KO3Cl in Pnma, No. 62
functional: PBE0@PBE
calculated minimum direct band gap: 8.148 eV
expt.: KO3Cl (P21/m): band gap 8.0 eV (reflection and photoemission yield spectra)